DFT results

IMgS2Sc (I-4m2) (+0.75% biaxial strain in the (001) plane) was studied in PET-MAD-S 1.6 (machine-learned potential), where its mean atomic volume equals 27 Å^3/atom. Within DFT-PBE, Al2InP3 (P3m1) is found to have a mean atomic volume of 23 Å^3/atom. Within DFT-PBE, HfNiO3 (R-3) (spins ferromagnetic) is found to have a magnetic moment of 0.4 Bohr magnetons per atom. Sc2Zn2CP2 (P-6m2) (-2.4% biaxial strain in the (0001) plane) was studied in PET-MAD-S 1.6 (machine-learned potential), where its mean atomic volume equals 16 Å^3/atom. B2 cesium bromide (at 3 GPa) was studied in DFT-r2SCAN, where its electron effective mass equals 0.49 m_0. In the lab, CuLiS (phase not stated) shows an optical gap of 2.0 eV (assuming indirect transition, sputtered film, optical transmission and reflection). Within DFT-PBEsol, CuLiS (P4_2/mmc) is found to have a calculated VBM–CBM gap of 0.4 eV. Within LAK, wurtzite SiGe (P63mc) (remark: doubtful: it includes the strain energy of another functional's geometry) is found to have a ΔEf of 0.1 eV/atom. Within DFT-PBEsol, Al2Cu2Ga (P3m1) is found to have a ΔEf of -0.1 eV/atom. MgZnIn4O8 (F-43m) was studied in DFT-PBE, where its electron effective mass equals 0.21 m_0. Within DFT-PBEsol, HfTi (Pm-3m) is found to have an electronic density of states near the Fermi level (within about 0.2 eV) of 2.140 states/eV per atom, an average Fermi velocity of 3.053 10⁵ m/s and a total energy with respect to the C2 structure of 110.0 meV per atom. Within PET-OMAD-S (machine-learned potential), MgPb4S3Se2 (Cm) (remark: without LO-TO splitting) is found to have a maximum zone-center phonon frequency (no LO-TO splitting) of 224 cm-1. MoS6W2 (P3m1) (-1.5% biaxial strain in the (0001) plane) was studied in r2SCAN+D3(BJ), where its mean atomic volume equals 18 Å^3/atom. AgSe2Tl (I-42d) was studied in DFT-PBEsol, where its ρ equals 6.868 g/cc, its avg. NN distance rNN equals 2.619 Å, its lattice constant a equals 6.095 Å, its cell parameter along the c axis equals 12.24 Å and its shortest Ag–X distance (X any atom) equals 2.595 Å. Within DFT-r2SCAN, Cr7Na6O14 (R-3) is found to have a magnetic moment of 0.7 Bohr magnetons per atom. O8Si3Ti (I-42d) (I212121 order) was studied in DFT-r2SCAN, where its mean atomic volume equals 18 Å^3/atom. Within SevenNet-l3i5 (machine-learned potential), B4Co3LaO12 (R32) (+2% biaxial strain in the (0001) plane) is found to have a mean atomic volume of 10 Å^3/atom. Hf4S5Se3 (Cm) was studied in DFT-PBE, where its calculated VBM–CBM gap equals 0.3 eV. In experiments on NbO2F (alloy, Pm-3m), the band gap is 3.29 eV (UV-vis diffuse reflectance). Within LDA (VWN), NbO2F (niobium dioxyfluoride) (P4/mmm) is found to have a calculated lowest direct band-gap energy E_dir of 1.952 eV. Within DFT-PBEsol, B4CoFe2Ni (Pm) (+2% biaxial strain in the (010) plane) is found to have a d_max from Co to its first coordination shell of 2.160 Å and a strain perpendicular to the (010) plane of -1.992 %. Within DFT-PBEsol, AsNb3P2 (C2) (remark: without LO-TO splitting) is found to have a maximum zone-center phonon frequency (no LO-TO splitting) of 403 cm-1. Experimentally, AlPO4 (P3121) has a volume of 12.89 Å³/atom (diffraction). Within DFT-r2SCAN, berlinite (AlPO4) (P3121) is found to have a mean atomic volume of 13 Å^3/atom. Within GW (G0W0@PBE), BiSbSTe2 (R3m) is found to have a calculated lowest direct band-gap energy E_dir of 0.712 eV. Within DFT-PBE, CoMn3O4 (R-3m) is found to have an electronic density of states near the Fermi level (within about 0.2 eV) of 0.697 states/eV per atom, a spin polarization near the Fermi level of -5.06 % and a maximum site-projected spin moment of 4.186 μB. F5Li4Na (I4/mmm) (+1.12% shear strain between [001] and [100]) was studied in mBJ (remark: doubtful), where its harmonic average of the effective mass of holes over crystal directions equals 3.464 m_0.